Computed values

| Crystal | Symmetry | System | experimental value | Theory | Volume [Å³/atom] |
|---|---|---|---|---|---|
| tetragonal Au3 Ga8 Sr2 | I4/mmm | - | - | r2SCAN+rVV10 | 20 |
| monoclinic B2 H2 Na2 O5 | C2 | - | - | DFT-r2SCAN | 10 |
| tetragonal Hg1 Os1 Zn2 | I4/mmm | - | - | DFT-PBEsol | 15 |
| tetragonal Ag4 Al8 Cu1 | I4mm | - | - | r2SCAN+rVV10 | 16 |
| TaIrGe | Pnma | - | - | DFT-r2SCAN | 15 |
| tetragonal HfMo₂O₈ (hafnium molybdate) | P4/nnc | - | - | PBE0 | 15 |
| SrCuH3 | Pm-3m | - | - | DFT-r2SCAN | 10 |
| PtO2 | C2/m | - | - | DFT-r2SCAN | 12 |
| tetragonal Al1 Rb1 Se2 | I4̄2d | - | - | DFT-r2SCAN | 30 |
| cubic Hg1 Li3 | Fm3̄m | - | volume 17.65 Å³/atom (diffraction) | DFT-r2SCAN | 17 |
| cubic Cd2 La1 Lu1 | Fm3̄m | - | - | DFT-r2SCAN | 28 |
| Li2CoIO6 | R-3 | no spin | - | r2SCAN+U | 9 |
| rhombohedral Al2 Sc1 Te4 | R3̄m | - | - | DFT-PBEsol | 30 |
| trigonal CsAlMo₂O₈ (cesium aluminum molybdate) | P3̄m1 | - | volume 17.87 Å³/atom (diffraction) | DFT-r2SCAN | 18 |
| HoCu3Br6 | R3 | - | - | DFT-r2SCAN | 28 |
| orthorhombic I1 S1 Sc1 | Pmmn | - | - | r2SCAN+rVV10 | 29 |
| tetragonal Cu1 F4 Na1 | P4/mbm | - | - | DFT-r2SCAN | 12 |
| α-lithium gallate | - | - | LiGaO2 (Pna21): volume 10.75 Å³/atom (diffraction) | r2SCAN+rVV10 | 9 |
| Lu2CI2 | R-3m | - | - | r2SCAN+rVV10 | 25 |
| CsNb3S6 | P-31m | - | - | DFT-r2SCAN | 27 |
| Li2MgI4 | I-42m | - | - | r2SCAN+rVV10 | 36 |
| half-Heusler ZrCoSb | F4̄3m | - | - | DFT-r2SCAN | 19 |
| trigonal C8 Nb8 Ti1 | P3̄1m | - | - | DFT-r2SCAN | 12 |
| cubic H6 Hf1 Na1 Os1 | F4̄3m | - | - | DFT-r2SCAN | 9 |
| tetragonal Be1 O6 V2 | I4̄2d | - | - | r2SCAN+rVV10 | 16 |
| tetragonal H2 Rh1 Sr1 | P4/mmm | - | - | DFT-r2SCAN | 13 |
| 2H-LiNbS₂ | - | - | volume 15.49 Å³/atom (diffraction) | DFT-HSE06 | 16 |
| TiW | Fd-3m | - | - | DFT-r2SCAN | 16 |
| rhombohedral Pd1 S2 Sn2 | R3̄ | - | - | r2SCAN+rVV10 | 24 |
| Cs4MgGe3Cl12 | R3m | - | - | r2SCAN+rVV10 | 29 |
| La2Lu3Pd2Ag2 | Cmmm | - | - | DFT-r2SCAN | 25 |
| trigonal As4 Sr2 Y5 | P3̄m1 | - | - | DFT-r2SCAN | 31 |